Calculated properties

| compound | symmetry | case | theory | remark | result | measured |
|---|---|---|---|---|---|---|
| tetragonal AsP₃Rh₇ | I4/mmm | - | r²SCAN | - | shear elastic modulus 63 GPa; elastic modulus 170 GPa | - |
| SnICl | Pca21 | - | r2SCAN+rVV10 | - | K0 11 GPa | - |
| triclinic Bi₁₁CGdO₃₀S₅ | P1 | - | r²SCAN | - | K0 57 GPa | - |
| tetragonal Ba₂CdF₂S₂ | P4₂/nmc | (112) surface plane | r²SCAN | - | E_surf 0.5 J m-2 | - |
| Tl4ScIn3S8 | Cc | - | r2SCAN+rVV10 | - | V/N 27 Å³ per atom | - |
| Rb2NbO3 | C2/m | - | r²SCAN | - | K0 53 GPa | - |
| tetragonal B₂C₂La | P4/mbm | - | PBEsol | - | V/N 11 Å³ per atom | volume 11.55 Å³/atom (diffraction) |
| BeIn15As15Se | Cm | - | HSEsol | - | V/N 27 Å³ per atom | - |
| monoclinic Ag₂F₈Sn | C2/m | - | r²SCAN | - | K0 46 GPa | - |
| monoclinic Be₄N₄Zr | C2/c | - | derived from a search for surface states (r2SCAN) | - | bulk bandgap retention at the surface with a semilocal functional 100 % | - |
| tetragonal La₄O₄S₂Se₂TeZn₃ | I4̄m2 | (001) surface plane | r²SCAN | - | E_surf 0.5 J m-2 | - |
| trigonal Hf₆MgN₃S₆ | P3̄1m | - | OFR2 | - | D_calc 8.37 g/cc; density of states at the Fermi energy 0.17 per eV per atom | - |
| tetragonal MnO₅Tc | I4̄ | - | r²SCAN | - | K0 28 GPa | - |
| orthorhombic B₂CsNi₂ | Pmm2 | - | r²SCAN | - | V/N 20 Å³ per atom | - |
| NaAg3O4 | Pm-3n | neutral O vacancy | r2SCAN with the RPA's correction | - | RPA-corrected oxygen vacancy formation energy 0.67 eV | - |
| rhombohedral Co₃Mn₄O₁₄ | R3 | - | r2SCAN+U+rVV10 | the magnetic order is undecided | magnetic moment 0.6 Bohr magnetons per atom | - |
| Ba2Cu2HfS5 | C2/m | (51-3) surface | r²SCAN | - | E_surf 0.4 J m-2 | - |
| trigonal As₂CdO₆ | P3̄1m | - | r2SCAN+rVV10 | - | E_form -1.5 eV per atom | - |
| W3Mo3Al2 | R32 | (02-21) surface | r²SCAN | - | workfunction 4.3 eV | - |
| cubic Al₆Cu₁₆InLa₆ | Fm3̄m | - | r²SCAN | - | V/N 18 Å³ per atom | - |
| V3W2Bi2 | I4/mmm | - | r²SCAN | - | site magnetic moment (max.) 0.96 μ_B; μ0M 0.00 T; Fermi-level spin polarization magnitude 0.00 %; energy change from FM to the most stable non-FM ordering -21 meV per magnetic atom | - |
| orthorhombic AgLiO₈Pr₄ | Cmmm | - | r²SCAN | - | E_form -2.9 eV per atom | - |
| monoclinic Ir₂O₇Si₂ | C2/m | - | r²SCAN | - | E_form -1.7 eV per atom | - |
| monoclinic MgMnMo₂O₈ | C2/m | - | r2SCAN+U | - | computed bandgap energy 3.1 eV | - |